First-principles data

Q: What does PBEsol give for orthorhombic Ca2 K3 O6 Sb1 (No. 70)?
A: The unit-cell edge length a is 7.193 Å, the b is 9.823 Å, the lattice parameter c is 20.09 Å, the ρ is 3.886 g/cm³, the mean distance to the closest neighbouring atom is 2.244 Å and the d_min(Ca–first shell) is 2.367 Å.

Q: What does PBEsol give for AgAu2N (P4/mmm) (-1% biaxial strain in the (001) plane) (remark: doubtful)?
A: The unit-cell edge length a is 4.144 Å and the d_min(N–first shell) is 2.072 Å.

Q: What does r2SCAN give for trigonal Al2 As1 Ga6 P7 (No. 156) (+1.5% isotropic strain within the (0001) plane)?
A: The unit-cell edge length a is 3.922 Å, the lattice parameter c is 25.35 Å, the ρ is 3.757 g/cm³, the mean distance to the closest neighbouring atom is 2.379 Å, the d_min(P–first shell) is 2.374 Å and the longest center-to-vertex distance in the P coordination polyhedron is 2.394 Å.

Q: What does PBEsol give for orthorhombic ordered Ge0.5Si0.5O2 (No. 65) (ε_[010] = +2%, uniaxial)?
A: The unit-cell edge length a is 6.075 Å, the b is 6.252 Å, the lattice parameter c is 2.770 Å, the ρ is 5.199 g/cm³, the mean distance to the closest neighbouring atom is 1.813 Å and the d_min(Si–first shell) is 1.802 Å.

Experimentally, unstrained AgAlO2 (3-layer polytype, R-3m) has a = 2.89, c = 18.27 Å (powder).
Task: estimate the PBEsol result for delafossite AgAlO2 (R-3m) (-2.4% uniaxial strain along [0001]).
Answer: unit-cell edge length a 2.897 Å, lattice parameter c 17.83 Å, ρ 6.412 g/cm³, mean distance to the closest neighbouring atom 1.946 Å, d_min(Al–first shell) 1.913 Å and longest center-to-vertex distance in the Al coordination polyhedron 1.913 Å

Task: estimate the PBEsol result for Pt3Zn3Ge2 (Pm) (-0.8% biaxial strain in the (001) plane).
Answer: unit-cell edge length a 5.401 Å, b 3.938 Å, lattice parameter c 5.854 Å, ρ 12.36 g/cm³, mean distance to the closest neighbouring atom 2.532 Å and d_min(Ge–first shell) 2.512 Å

Task: estimate the PBEsol result for rhombohedral Mo2 N5 Si2 V1 (No. 160) (ε_[0001] = -0.75%, uniaxial).
Answer: unit-cell edge length a 2.759 Å, lattice parameter c 39.55 Å, ρ 7.050 g/cm³, mean distance to the closest neighbouring atom 1.973 Å, d_min(V–first shell) 2.046 Å and longest center-to-vertex distance in the V coordination polyhedron 2.212 Å

Task: estimate the PBE result for monoclinic ordered Si0.25Ge0.75O2 (No. 5) (-1.6% isotropic strain within the (010) plane).
Answer: unit-cell edge length a 7.070 Å, b 7.229 Å, lattice parameter c 7.075 Å, ρ 3.435 g/cm³, mean distance to the closest neighbouring atom 1.708 Å and d_min(Si–first shell) 1.633 Å

Task: estimate the PBEsol result for Ag3Cu4Al5 (Cmm2) (at 5 GPa).
Answer: unit-cell edge length a 4.763 Å, b 8.326 Å, lattice parameter c 8.630 Å, ρ 6.916 g/cm³, mean distance to the closest neighbouring atom 2.492 Å and d_min(Al–first shell) 2.445 Å

Q: What does r2SCAN give for monoclinic O5 Ta1 V1 (No. 10) (10 GPa)?
A: The unit-cell edge length a is 3.685 Å, the b is 3.581 Å, the lattice parameter c is 12.50 Å, the ρ is 6.377 g/cm³, the mean distance to the closest neighbouring atom is 1.825 Å and the d_min(O–first shell) is 1.740 Å.

Measurements on unstrained Rh3Pb2S2 (R-3m) find a = 5.696 Å (293 K, X-ray diffraction). Measurements on unstrained Rh3Pb2S2 (rhodplumsite, R-3m) find a density of 9.74 g/cm³.
Task: estimate the PBEsol result for shandite-type Rh3Pb2S2 (+1% isotropic strain within the (0001) plane).
Answer: unit-cell edge length a 5.770 Å, lattice parameter c 13.68 Å, ρ 9.942 g/cm³, mean distance to the closest neighbouring atom 2.467 Å, d_min(Rh–first shell) 2.311 Å and longest center-to-vertex distance in the Rh coordination polyhedron 2.311 Å

Q: What does r2SCAN give for monoclinic Al4 Co2 Ti1 (No. 8)?
A: The unit-cell edge length a is 9.161 Å, the b is 2.849 Å, the lattice parameter c is 7.133 Å, the ρ is 4.886 g/cm³, the mean distance to the closest neighbouring atom is 2.497 Å and the angle β between the conventional lattice vectors a and c is 92.54 degrees.

Task: estimate the PBEsol result for monoclinic Al1 As5 In6 Sb2 (No. 8) (ε_[010] = -0.5%, uniaxial).
Answer: unit-cell edge length a 14.46 Å, b 4.329 Å, lattice parameter c 13.06 Å, ρ 5.448 g/cm³, mean distance to the closest neighbouring atom 2.615 Å and d_min(Sb–first shell) 2.670 Å

Task: estimate the PBE+U result for rhombohedral In1 Mn6 O8 (No. 166).
Answer: unit-cell edge length a 6.881 Å and lattice parameter c 16.73 Å

Task: estimate the PBE result for rhombohedral ordered Ta0.2Nb0.8N (No. 166).
Answer: unit-cell edge length a 3.127 Å, lattice parameter c 38.25 Å, ρ 9.576 g/cm³ and mean distance to the closest neighbouring atom 2.201 Å

Measurements on AlTaO4 (alumotantite, Pbcn) find a density of 7.47 g/cm³.
Q: What does r2SCAN give for orthorhombic aluminum tantalate (No. 36)?
A: The unit-cell edge length a is 3.600 Å, the b is 16.00 Å, the lattice parameter c is 4.941 Å, the ρ is 6.345 g/cm³, the mean distance to the closest neighbouring atom is 1.833 Å and the d_min(Al–first shell) is 1.790 Å.

Q: What does PBEsol give for a two-dimensional structure of ordered W0.5Mo0.5S2?
A: The unit-cell edge length a is 3.144 Å, the b is 5.446 Å, the mean distance to the closest neighbouring atom is 2.394 Å, the distance between the outermost atomic planes is 3.126 Å, the d_min(Mo–first shell) is 2.393 Å and the longest center-to-vertex distance in the Mo coordination polyhedron is 2.398 Å.

Task: estimate the PBE result for InGaO3 (Cm).
Answer: unit-cell edge length a 12.53 Å, b 3.226 Å, lattice parameter c 6.446 Å, ρ 6.162 g/cm³, mean distance to the closest neighbouring atom 1.977 Å and angle β between the conventional lattice vectors a and c 105.8 degrees

Experiment gives VOF3 (phase not stated) a density of 2.459 g/cm³ (293 K, pycnometry).
Task: estimate the PBE+D3(BJ) result for orthorhombic vanadium oxytrifluoride (No. 30).
Answer: unit-cell edge length a 4.879 Å, b 4.922 Å, lattice parameter c 11.49 Å, ρ 2.985 g/cm³, mean distance to the closest neighbouring atom 1.777 Å and minimum pair distance r_min around V sites 1.721 Å

Q: What does PBE give for rhombohedral ordered Ga0.5Al0.5P (No. 160) (0.5 GPa)?
A: The unit-cell edge length a is 3.888 Å, the lattice parameter c is 19.04 Å, the ρ is 3.170 g/cm³ and the mean distance to the closest neighbouring atom is 2.379 Å.

Task: estimate the PBEsol result for SnSi2O6 (C222) (at 3 GPa).
Answer: unit-cell edge length a 5.189 Å, b 9.310 Å, lattice parameter c 5.835 Å, ρ 3.191 g/cm³ and mean distance to the closest neighbouring atom 1.645 Å

Q: What does PBEsol give for Ag2InGaSe4 (I-4)?
A: The unit-cell edge length a is 5.988 Å, the lattice parameter c is 11.53 Å, the ρ is 5.755 g/cm³, the mean distance to the closest neighbouring atom is 2.501 Å, the d_min(Ga–first shell) is 2.438 Å and the longest center-to-vertex distance in the Ga coordination polyhedron is 2.438 Å.

Q: What does PBEsol give for Lu2AgTl (Fm-3m) (at 1.5 GPa)?
A: The unit-cell edge length a is 7.130 Å, the ρ is 12.13 g/cm³, the mean distance to the closest neighbouring atom is 3.088 Å, the d_min(Tl–first shell) is 3.088 Å, the longest center-to-vertex distance in the Tl coordination polyhedron is 3.088 Å and the relative change in volume ΔV/V0 is -1.819 %.

Task: estimate the PBE result for trigonal ordered W0.75Mo0.25B2 (No. 156).
Answer: unit-cell edge length a 3.019 Å, lattice parameter c 14.05 Å, ρ 10.99 g/cm³, mean distance to the closest neighbouring atom 1.941 Å, d_min(W–first shell) 2.216 Å and longest center-to-vertex distance in the W coordination polyhedron 2.378 Å